Experiment gives unstrained La2NiO4 (P42/ncm) an ordered moment of 1.7 μB (for Ni, roughly). With LDA+U, we obtain for La2NiO4 [I4/mmm] (+3% uniaxial strain along [001]) (remark: not the ground state) a largest on-site spin moment of 1.776 Bohr magnetons. Calculations on Na6Fe2O5 [Cm, no. 8] with PBEsol yield a largest on-site spin moment of 2.924 Bohr magnetons. With HSE06, we obtain for CsK2RhO2 [I4/mmm] (+3% biaxial strain in the (001) plane) a largest on-site spin moment of 1.467 Bohr magnetons, a strain energy E_s of 5.089 meV atom⁻¹ and an average in-plane normal stress (+ tensile, − compressive) of 1.214 GPa. With HSE06, we obtain for TiAlS3 [Pnma, no. 62] a largest on-site spin moment of 0.895 Bohr magnetons. With HSE06, we obtain for Sc2MnVO6 [R3, no. 146] a largest on-site spin moment of 4.338 Bohr magnetons. Calculations on ZnCoS2 [P-4m2] (on the lattice of ZnCoSe2) with vdW-DF2 yield a largest on-site spin moment of 2.092 Bohr magnetons. Measurements on TlMnF3 (Pm-3m) find an ordered moment of 4.9 μB (cubic perovskite, for Mn, 4.2 K, neutron diffraction). Calculations on TlMnF3 [Pm-3m] with HSE06 yield a largest on-site spin moment of 4.623 Bohr magnetons. Calculations on MnZn2WO6 [P1, no. 1] (120° magnetic spiral) with BLYP yield a largest on-site spin moment of 4.420 Bohr magnetons and an energy relative to the solution from a ferromagnetic initial guess of -13.61 meV per Mn atom.